DFT results

DFT-LDA predicts that Ti2Mo3 in R-3m (on the lattice of V2Mo3) has a D(E) averaged from about 0.2 eV below to about 0.2 eV above EF of 0.825 states/eV per atom.
DFT-LDA gives tetragonal Pb4CdS4Te in I4/m (remark: doubtful: it includes the strain energy of another functional's geometry) an E_f of -0.57 eV/atom.
HSE06+BSE predicts that monoclinic ordered Na2Al0.5Ga0.5F5 in C2/m (applied [100]–[010] shear of +3.6%) has a binding energy of the lowest Q = 0 exciton of 2.262 eV, a lowest dipole-allowed exciton energy of 6.426 eV, a strong-absorption onset (α = 10 μm⁻¹) of 6.313 eV, a R(589 nm) of 2.984 % and a n(589 nm) of 1.418.
DFT (PBEsol) gives inverse Heusler Mn2CoGe in F-43m (-2.25% biaxial strain in the (001) plane) an orbital magnetic moment μL of the most magnetic species of 0.017 μB, an energy relative to the unstrained structure of 6.705 meV per atom and an avg. in-plane stress (+ = tension) of -4.257 GPa.
PET-OMat-S (machine-learned potential) predicts that monoclinic Ba2Mo3O8 in C2/m (remark: without LO-TO splitting) has a maximum zone-center phonon frequency (no LO-TO splitting) of 613 1/cm.
WC predicts that V2O5 in C2/c (on the lattice of Ta2O5) has a calculated smallest valence-to-conduction band gap at the same k-point of 1.426 eV. When unstrained V2O5 (Pmmn) is measured, the smallest direct gap is 2.3 eV (powder, diffuse reflectance).
rigid-ion Morse (force field) gives CaIrO3-type aluminum(III) oxide in Cmcm (at 4.5 gigapascals) a volume of 8.0 Å³ per atom. In the lab, Al2O3 (R-3c) at ambient pressure shows a volume of 8.47 Å³/atom (300 K, diffraction).
HSE06 hybrid DFT gives Ag2SnSe3 in Cmc21 (-1.5% biaxial strain in the (001) plane) a calculated band gap of 0.69 eV. In the lab, unstrained Ag2SnSe3 (phase not stated) shows a band gap of 0.81 eV (293 K, photoelectric gap, photoconductivity).
DFT-LDA gives TiPt4S4Se6 in P3m1 (remark: doubtful: it includes the strain energy of another functional's geometry) an E_f of -0.62 eV/atom.
SevenNet-l3i5 (machine-learned potential) gives orthorhombic PdAg2CuSn2 in Immm (remark: without LO-TO splitting) a maximum zone-center phonon frequency (no LO-TO splitting) of 159 1/cm.
DFT (PBEsol) gives tetragonal FeCo5Ga4 in P4/mmm a unit-cell parameter a of 2.837 Å, a cell parameter along the c axis of 14.14 Å, a ρ of 9.182 g/cm^3, an average distance from each atom to its closest neighbor of 2.447 Å, a minimum first-shell coordination distance d_min of Fe of 2.417 Å and a maximum first-shell bond length around iron of 2.417 Å.
r2SCAN meta-GGA gives Sc2GaSb in Cmcm (-1.2% uniaxial strain along [001]) an average Poisson strain of 0.319 %.